We ran DFT (r2SCAN) on orthorhombic MoCoRh<sub>5</sub>Ge (#47) and found that its atomic volume is 13.5 A^3/atom. When rhombohedral Te<sub>2</sub>Se (#160) is calculated with PET-OMat-S+D3(BJ) (machine-learned potential), the atomic volume is 29.4 A^3/atom. When monoclinic TiNbSe<sub>4</sub> (#10) (+2% (001) biaxial strain) is calculated with HSE06+D3(BJ), the atomic volume is 20.6 A^3/atom. We ran DFT (r2SCAN) on rhombohedral W<sub>2</sub>GaC (#160) (+2.4% (0001) biaxial strain) and found that its atomic volume is 13.4 A^3/atom. We ran WC on rhombohedral MgHgO<sub>2</sub> (#166) and found that its atomic volume is 13.4 A^3/atom. We ran HSE06+D3 on monoclinic BiSeBr (#11) and found that its atomic volume is 33.3 A^3/atom. When cubic Co<sub>3</sub>PtSi<sub>8</sub> (#221) is calculated with PET-OMat-S (machine-learned potential), the atomic volume is 13.7 A^3/atom. We ran DFT (r2SCAN) on rhombohedral Sc<sub>2</sub>InSe (#166) and found that its atomic volume is 22.4 A^3/atom. As measured, LaCuSi (P63/mmc) has a volume of 21.41 Å³/atom (diffraction). When tetragonal LaCuSi (#119) is calculated with DFT-PBEsol, the atomic volume is 20.7 A^3/atom. When ScAlPAs (R3m) (-1% biaxial strain in the (11-20) plane) is calculated with r²SCAN+D3(BJ)-ATM, the atomic volume is 23.9 A^3/atom. When orthorhombic In<sub>3</sub>Al<sub>2</sub>As<sub>2</sub>Bi<sub>3</sub> (#44) is calculated with vdW-DF3-opt1, the atomic volume is 31.7 A^3/atom. When YAu2Ge2 (I4/mmm) (at 9 GPa) is calculated with PET-OMat-S (machine-learned potential), the atomic volume is 18.7 A^3/atom.